DFT results

1. BTaO4 (space group F-43m): HSE06 enthalpy of formation -2.67 eV atom⁻¹
2. ScRh<sub>3</sub>B<sub>2</sub> (space group P6/mmm, hexagonal), in the YRh<sub>3</sub>B<sub>2</sub> lattice: r2SCAN (remark: doubtful) lowest optical-branch frequency at the BZ center (negative for an imaginary mode) -33.33 cm⁻¹
3. YbPdCu4 (space group F-43m): r2SCAN (remark: without LO-TO splitting) highest optical phonon frequency at Γ 299 cm⁻¹
4. SO2 (space group Aea2), at 3 GPa: LDA calculated minimum direct band gap 2.763 eV
5. ScRhTe (space group F-43m, cubic), (001) in-plane biaxial strain of +2.25%: PBEsol mean atomic volume 20.8 Å3/atom
6. α-arsenic tritelluride (space group C2/m, monoclinic), uniaxial [001] strain of -3%: LDA strain-induced change in total energy 3.462 meV per atom, axial stress under uniaxial loading (tensile positive) -1.288 GPa
7. Ru<sub>3</sub>ZnSi<sub>2</sub> (space group P4/mmm, tetragonal): HSE06 mean atomic volume 12.6 Å3/atom
8. cadmium orthogermanate (space group C2/m, monoclinic): EV93 calculated minimum direct band gap 0.921 eV
9. HgGa2Se2Te2 (space group C2): PBEsol B<sub>0</sub> 34 GPa
10. monoclinic digallium triselenide: r2SCAN (remark: without LO-TO splitting) highest optical phonon frequency at Γ 288 cm⁻¹
11. In3AlS6 (space group Cm), +1.2% shear strain between [100] and [010]: HSE06+D3(BJ) (remark: doubtful: the cells may differ in a second way, such as a distortion that only some of them made, so their differences needn't come from the stated change) lowest optical-branch frequency at the BZ center (negative for an imaginary mode) 24.17 cm⁻¹
12. InTe (space group R-3m): PBE0 calculated minimum direct band gap 1.434 eV; vs measured: InTe (tetragonal TlSe-type, I4/mcm): band gap 0.4 eV (77 K, scanning tunnelling spectroscopy)
13. ZrOHI (space group R-3m, rhombohedral), under an applied pressure of 8 GPa: rVV10 (remark: without LO-TO splitting) highest optical phonon frequency at Γ 1306 cm⁻¹
14. BeZnSnPbBi<sub>4</sub> (space group I-4, tetragonal): HSE06 mean atomic volume 33.2 Å3/atom
15. CrCuTe<sub>4</sub> (space group P2/m, monoclinic), in the CrAuTe<sub>4</sub> lattice: PBEsol calculated E<sub>g</sub> 0.00 eV
16. MgCd<sub>3</sub>HgS<sub>5</sub> (space group R3m, rhombohedral): HSE06 calculated E<sub>g</sub> 1.66 eV
17. CsK<sub>2</sub>I<sub>3</sub> (space group P-3m1, trigonal): LDA average electronic part of the relative permittivity 2.909, directionally averaged long-wavelength refractive index 1.706, optical birefringence (extraordinary minus ordinary) 0.010, lowest optical-branch frequency at the BZ center (negative for an imaginary mode) 44.27 cm⁻¹
18. tungsten tetraboride (space group P6<sub>3</sub>/mmc, hexagonal): PET-OMAD-S (machine-learned potential) shear modulus (VRH average) 179.8 GPa, E<sub>Hill</sub> 441.5 GPa, C<sub>11</sub> 453.6 GPa, C<sub>12</sub> 113.5 GPa, C<sub>13</sub> 139.0 GPa, C<sub>33</sub> 843.5 GPa
19. Zn<sub>3</sub>Zr<sub>2</sub>TiN<sub>6</sub> (space group C2/m, monoclinic): HSE06 mean atomic volume 10.8 Å3/atom
20. aluminum antimonide (space group P6<sub>3</sub>/mmc, hexagonal): r2SCAN DOS within ~0.2 eV of E<sub>F</sub> 0.322 states/eV per atom, average band velocity magnitude at E<sub>F</sub> 8.228 10⁵ m/s
21. Hg<sub>2</sub>PCl<sub>2</sub> (space group C2/m, monoclinic): r2SCAN mean atomic volume 24.1 Å3/atom
22. CaCl2-type germania, under an applied pressure of 4.5 GPa: HSE06 lowest optical-branch frequency at the BZ center (negative for an imaginary mode) 164.4 cm⁻¹
23. LaZnAl<sub>3</sub> (space group I-4m2, tetragonal): MACE-MPA-0 (machine-learned potential) enthalpy of formation -0.40 eV atom⁻¹
24. Ti<sub>4</sub>S<sub>7</sub>Te (space group R3m, rhombohedral): r2SCAN C<sub>33</sub> 102.8 GPa, C<sub>44</sub> 31.56 GPa, ν (Hill average) 0.252, polycrystalline longitudinal elastic wave velocity v<sub>l</sub> 4.932 km s⁻¹, polycrystalline transverse sound velocity 2.840 km s⁻¹, Θ<sub>D</sub> (elastic) 341.6 K
25. Ti<sub>3</sub>Cu<sub>4</sub> (space group I4/mmm, tetragonal), uniaxial [001] strain of +1%: PBEsol+DMFT largest screened d-shell local moment in the paramagnetic phase 0.377 Bohr magnetons, instantaneous d-shell moment (maximum over sites) 1.699 Bohr magnetons, mass enhancement m*/m 1.332
26. Mg<sub>3</sub>Pd<sub>4</sub>Zn<sub>2</sub> (space group P-3m1, trigonal): r2SCAN phonon-limited in-plane resistivity ρ<sub>ab</sub> at 300 K 7.891 uOhm cm, phonon-limited resistivity along the c axis at 300 K 12.87 uOhm cm, electron-phonon interaction constant lambda 0.281, mean free path of electrons at 300 K 17.12 nm
27. YZr<sub>2</sub>N<sub>3</sub> (space group I4/mmm, tetragonal), (001) in-plane biaxial strain of +1%: AM05 mean atomic volume 12.7 Å3/atom
28. BaCu<sub>3</sub>In (space group I4mm, tetragonal): PBEsol DOS within ~0.2 eV of E<sub>F</sub> 0.414 states/eV per atom
29. Al<sub>2</sub>BAs<sub>3</sub> (space group P3m1, trigonal), uniaxial [0001] strain of +0.5%: PET-OMAD-S (machine-learned potential) mean atomic volume 19.9 Å3/atom
30. Hf<sub>2</sub>V<sub>3</sub>Pt (space group R-3m, rhombohedral), uniaxial [0001] strain of +0.75%: HSEsol+SOC calculated E<sub>g</sub> 0.00 eV
31. dicobalt nitride (space group Pnnm, orthorhombic), biaxially strained by +2.4% in the (001) plane, cell otherwise fixed: PBEsol+DMFT largest screened d-shell local moment in the paramagnetic phase 0.363 Bohr magnetons, instantaneous d-shell moment (maximum over sites) 1.581 Bohr magnetons, mass enhancement m*/m 1.752
32. B<sub>4</sub>PSb<sub>3</sub> (space group R3m, rhombohedral): PET-OMAD-S (machine-learned potential) lowest optical-branch frequency at the BZ center (negative for an imaginary mode) 71.40 cm⁻¹